{"formula": "La₃InTe₆", "sg": "Pnnm", "xc": "DFT-r2SCAN", "formation energy [eV/atom]": -1.51}
{"formula": "AgMgAlTe₃", "sg": "Cm", "xc": "r2SCAN+rVV10", "bulk modulus [GPa]": 45}
{"formula": "Ti₃TaN", "sg": "Pm", "xc": "DFT-r2SCAN", "calculated band gap [eV]": 0.00}
{"formula": "Er₂NiS", "sg": "R3̄m", "case": "spin-orbit: if heavy", "xc": "anisotropic Eliashberg theory in r2SCAN", "superconducting temperature by anisotropic Eliashberg theory in r2SCAN, with any correction for spin-orbit coupling [K]": 2.6}
{"formula": "Mg3CdTe4", "sg": "P-43m", "xc": "r2SCAN+rVV10", "calculated least direct gap [eV]": 2.41, "lab value": "Mg3CdTe4 (alloy, F-43m): band gap = 2.8 eV (film)"}
{"formula": "Pb₂Sb₂Te₄S", "sg": "P3̄m1", "xc": "perturbation theory (r2SCAN)", "electronic permittivity, as AMSET was given it": 25.7}
{"formula": "Ca₃Ge₉B₃₆C", "sg": "R3m", "xc": "DFT-r2SCAN", "static dielectric constant": 10.9}
{"formula": "ordered Mg₀.₇₅Cd₀.₂₅S", "sg": "P4̄3m", "xc": "DD-RSH-CAM with spin-orbit coupling", "calculated excess of the least direct gap over the band gap by DD-RSH-CAM [eV]": 0.00}
{"formula": "YAl3Ge3", "sg": "R-3", "xc": "DFT-r2SCAN", "volume [Å³/atom]": 21.9}
{"formula": "Ca₂LaZn", "sg": "Cmcm", "case": "gap: HSE06", "xc": "r2SCAN+rVV10, with independent particles", "thickness for an optical density of 3 at 193 nm [nm]": 78, "film's refractive index n at 193 nm": 1.13, "film's extinction coefficient k at 193 nm": 1.43}
{"formula": "caesium zirconate", "sg": "Cmcm", "xc": "Boltzmann equation in r2SCAN", "share of the lattice thermal conductivity that is tunnelling between modes at 300 K by the Boltzmann equation in r2SCAN [%]": 12.84, "ratio of the best direction's lattice thermal conductivity to the worst's at 300 K by the Boltzmann equation in r2SCAN": 4.54, "lattice thermal conductivity in its worst direction at 300 K by the Boltzmann equation in r2SCAN [W/(m K)]": 0.74, "mean width of the phonons, as a share of their frequency, at 300 K by the Boltzmann equation in r2SCAN [%]": 4.85, "mean lattice thermal conductivity in r2SCAN at 300 K [W/(m K)]": 1.69}
{"formula": "potassium metaaluminate", "sg": "Fd3̄m", "xc": "an optimally tuned hybrid (PBE-based)", "calculated excess of the least direct gap over the band gap, by the optimally tuned hybrid [eV]": 0.00, "tuned share of exact exchange at short range [%]": 35.0, "spread of the Wannier function that it's tuned on [Å²]": 2.06}